Computed values

Crystal  Symmetry  System  Functional  Mean atomic volume [Å³ per atom]  experiment
TiTa2C3  C2/m, #12  -  PET-OMAD-S (machine-learned potential)  10.6  -
Ge2SiC  P3m1, #156  -  optPBE-vdW  16.8  -
delafossite YCuO2  R-3m, #166  -  PET-OMAD-S (machine-learned potential)  15.0  -
NaSrAs  F-43m, #216  -  r²SCAN+SOC  31.1  NaSrAs (P-62m): volume 27.04 Å³/atom (diffraction)
GaB3Sb2As2  Cm  -  DFT-PBEsol  17.7  -
Sr2ScBiO6  R-3, #148  -  LC-ωPBE  13.6  -
Co2PtNiAlSi  I212121, #24  -  DFT-HSE06  13.2  -
Rb2LiGaF6  Fm-3m, #225  -  SevenNet-0 (machine-learned potential)  14.4  Rb2LiGaF6 (R-3m): volume 14.17 Å³/atom (diffraction)
Sr5LaMg2Ag4  I4/mmm  -  DFT-PBEsol  30.0  -
anhydrite II (calcium sulfate)  -  under uniaxial strain of +0.8% in the [100] direction  PET-OMat-S (machine-learned potential)  13.3  unstrained CaSO4 (Cmcm): volume 12.73 Å³/atom (diffraction)
cubic CsVF3  -  -  GAM  16.6  -
AgHg2GaSe3S  Cm, #8  -  DFT-PBEsol  25.6  -
Sr5CaMg2Ag4  I4/mmm  -  DFT-HSE06  32.3  -
Ba3Sc2O7  I4/mmm, #139  -  MACE-MPA-0 (machine-learned potential)  16.1  -
Ag5BrI4  I4/mmm, #139  -  PBEsol+D3(BJ)  25.3  -
Nb4VC2N3  P-6m2  -  HSEsol  10.3  -
hexagonal diplatinum silicide  -  -  SG4  14.3  Pt2Si (I4/mmm): volume 15.49 Å³/atom (diffraction)
LiZrBi  P4/nmm, #129  -  DFT-HSE06  24.7  -
PtCu2Al3  Cmmm  -  DFT-PBEsol  13.4  -
Al5AsSb4  R3m, #160  under uniaxial strain of +3% in the [1-100] direction  DFT-PBEsol  28.3  -
NbTi2CN2  Amm2, #38  -  DFT-r2SCAN  10.5  -
SrSnO3 (strontium stannate)  R-3c, #167  -  rigid-ion Morse (force field)  13.4  SrSnO3 (Pnma): volume 13.13 Å³/atom (diffraction)
CaCo3ZnAl  P2/m, #10  -  r²SCAN+rVV10  15.0  -
Mg2CdZnS4  I-42m  -  r²SCAN+D3(BJ)  22.1  -
W2IrRh  Cmmm, #65  -  PET-MAD-S 1.6 (machine-learned potential)  14.8  -
MnNiSi4  P4/mmm, #123  -  DFT-r2SCAN  12.8  -
GeIBr2  C2/m, #12  8 GPa  PET-OMat-S+D3(BJ) (machine-learned potential)  26.5  -
KCd2InTe3Se  Cm, #8  -  DFT-PBEsol  33.8  -
LaC8  P6/mmm, #191  -  DFT-PBEsol  11.1  -
TiZrNi2  Amm2, #38  -  DFT-r2SCAN  15.1  -
PtSe  R3m, #160  +2% (0001) biaxial strain  DFT-PBEsol  19.2  -
D022 VNi3  -  +1.5% (001) biaxial strain  TM  11.0  unstrained VNi3 (I4/mmm): volume 11.31 Å³/atom (diffraction)